* AsNO in Cc, monoclinic: LDA mean atomic volume 14.3 A^3/atom
* Ca₄La₄IrRu in I4/mmm, tetragonal, +1% (001) biaxial strain: r2SCAN mean atomic volume 37.0 A^3/atom
* AuAg₃ in P-6m2, hexagonal: PBEsol mean atomic volume 16.8 A^3/atom
* chalcopyrite ZGP in I-42d, tetragonal, +1.2% (001) biaxial strain: MACE-MPA-0 (machine-learned potential) mean atomic volume 20.8 A^3/atom; vs measured: unstrained ZnGeP2 (I-42d): volume = 20.05 Å³/atom (diffraction)
* Sc₆Sn₂SiTe₃ in C2/m, monoclinic, P = 0.5 GPa: PBEsol mean atomic volume 23.6 A^3/atom
* W₂NiPt in Pmmm, orthorhombic: PBEsol mean atomic volume 14.1 A^3/atom
* hexagonal-diamond Ge in P63/mmc, +1% uniaxial strain along [1-100]: Tersoff (force field) mean atomic volume 22.8 A^3/atom; vs measured: unstrained Ge (Fd-3m): volume = 22.64 Å³/atom (298 K, diffraction)
* VRh₇ in Fm-3m, cubic: vdW-DF-cx mean atomic volume 13.5 A^3/atom
* HgAlSBr in P3m1, trigonal: rVV10 mean atomic volume 27.5 A^3/atom
* CsPdO₆Cl in P312, trigonal: r2SCAN mean atomic volume 15.4 A^3/atom
* AlP₃ in R-3m, rhombohedral: PBEsol mean atomic volume 16.5 A^3/atom
* IrGe in Pnma, orthorhombic: HSE06 mean atomic volume 15.3 A^3/atom; vs measured: volume = 15.37 Å³/atom (diffraction)
* barium monoaluminate in Ama2, orthorhombic, +1% (001) biaxial strain: rigid-ion Morse (force field) mean atomic volume 14.6 A^3/atom; vs measured: unstrained BaAl2O4 (P6322): volume = 14.82 Å³/atom (diffraction)
* IrCuAl₆ in P4/mmm, tetragonal: r2SCAN mean atomic volume 14.4 A^3/atom
* La2HfZn3In6 in C2/m: r2SCAN mean atomic volume 23.3 A^3/atom
* Sr2HgP2 in I4/mmm: HSE06 mean atomic volume 31.3 A^3/atom
* Cr4N in Cmmm, at 5 GPa: HSE06 mean atomic volume 9.9 A^3/atom
* ZnInGaSe4 in I-4: WC mean atomic volume 24.9 A^3/atom
* V₃Al in P4/mmm, tetragonal, -2.4% (100) biaxial strain: WC mean atomic volume 13.3 A^3/atom
* NbPtGa in F-43m, cubic: r2SCAN mean atomic volume 18.2 A^3/atom
* Zr₂CuAs₄ in P-4m2, tetragonal: LDA mean atomic volume 17.9 A^3/atom
* ordered Hg₀.₂₅Zn₀.₅Cd₀.₂₅S₀.₂₅Se₀.₇₅ in Cm, monoclinic, +0.75% (001) biaxial strain: Stillinger-Weber (force field) mean atomic volume 24.7 A^3/atom
* ordered Si₀.₅Sn₀.₅ in R-3m, rhombohedral, under uniaxial strain of +1% in the [0001] direction: r2SCAN mean atomic volume 27.2 A^3/atom
* ordered Cd₀.₇₅Zn₀.₂₅Se in Amm2, orthorhombic: vdW-DF2 mean atomic volume 30.6 A^3/atom